* rhombohedral Sr$_2$BaLi$_3$P$_3$ [R32]: GAM G$_{Hill}$ 23.08 GPa, Young's modulus E in the Hill approximation 56.95 GPa, maximum phonon frequency at Γ (simulation cell) 367.8 cm⁻¹, VRH Poisson's ratio 0.234, aggregate compressional wave velocity V$_P$ 4.510 km s⁻¹, transverse elastic wave velocity in the polycrystal 2.657 km s⁻¹
* trigonal tellurium [P3$_1$21], at 1 GPa: DFT-PBEsol G$_{Hill}$ 26.64 GPa, Young's modulus E in the Hill approximation 66.51 GPa, c$_{11}$ 64.71 GPa, c$_{12}$ 16.80 GPa, c$_{13}$ 40.64 GPa, c$_{33}$ 99.47 GPa; vs experiment: Te (A8, P3121) at ambient pressure: shear modulus = 16.7 GPa; Te (P3121) at ambient pressure: C12 = 8.45 GPa (single crystal); Te (hexagonal, P3121) at ambient pressure: Young's modulus = 41.16 GPa; Te (trigonal, P3121) at ambient pressure: C11 = 32.8 GPa (adiabatic), C13 = 25 GPa (single crystal), C33 = 72.2 GPa (single crystal)